Computed values

Zr3As4 (I-43d) | DFT (PBEsol) | V/N: 18.8 A^3/atom
niobium arsenide (#109), -2% biaxial strain in the (110) plane | CHGNet 0.3.0 (machine-learned potential) | V/N: 17.7 A^3/atom [measured: unstrained NbAs (I41md): volume = 17.39 Å³/atom (diffraction)]
TaRhNiMn (I-4m2) | DFT (PBEsol) | V/N: 13.2 A^3/atom
ordered PbSi₁.₅Ge₂.₅ (#160) | PET-OMat-S (machine-learned potential) | V/N: 26.1 A^3/atom
cubic spinel V₂CdO₄ | r2SCAN meta-GGA (remark: not the ground state) | V/N: 11.6 A^3/atom [measured: volume = 11.74 Å³/atom (diffraction)]
Au₄MnTi (#65) | r2SCAN meta-GGA | V/N: 16.8 A^3/atom
InSnO3 (P-31m) | rVV10 | V/N: 17.8 A^3/atom
AlGa₆AsSb₆ (#44) | HISS+SOC | V/N: 27.5 A^3/atom
Cu2InScSe3S (P1) | HSE06 hybrid DFT | V/N: 23.9 A^3/atom
Pb₄SO₃ (#6) | rVV10 | V/N: 23.0 A^3/atom
ZrTiPbO2 (Cmcm) | r2SCAN meta-GGA (remark: doubtful) | V/N: 15.9 A^3/atom
antiperovskite InTi₃N | vdW-DF3-opt1 | V/N: 14.4 A^3/atom
CdCsClBr₂ (#11) | r2SCAN+D3(BJ)-ATM | V/N: 34.2 A^3/atom
ZnMg₂O₃ (#139) | PET-MAD-S 1.6 (machine-learned potential) | V/N: 9.4 A^3/atom
AuCaLa₃ (#221) | DFT (PBEsol) | V/N: 39.8 A^3/atom
In₃Ga₃P₅Bi (#8) | HSE06 hybrid DFT | V/N: 24.7 A^3/atom
Au₂Ca₂AsP (#156) | vdW-DF-cx | V/N: 21.2 A^3/atom
Al₂GaY (#123) | r2SCAN meta-GGA | V/N: 19.0 A^3/atom
LaYO2H2 (P-4m2), 2 + 2 superlattice | r2SCAN meta-GGA | V/N: 13.7 A^3/atom
W₂InScO₈ (#164) | HSE06 hybrid DFT | V/N: 18.7 A^3/atom
BeNaP (#194) | PET-OMat-S+D3(BJ) (machine-learned potential) | V/N: 16.2 A^3/atom
hafnium ditelluride (#166) | optB88-vdW | V/N: 32.1 A^3/atom
Ba2SiGeSe6 (C2) | TM | V/N: 28.4 A^3/atom
C49 hafnium digermanide, -4.5% biaxial strain in the (010) plane | DFT (PBEsol) | V/N: 16.6 A^3/atom [measured: unstrained HfGe2 (Cmcm): volume = 18.03 Å³/atom (diffraction)]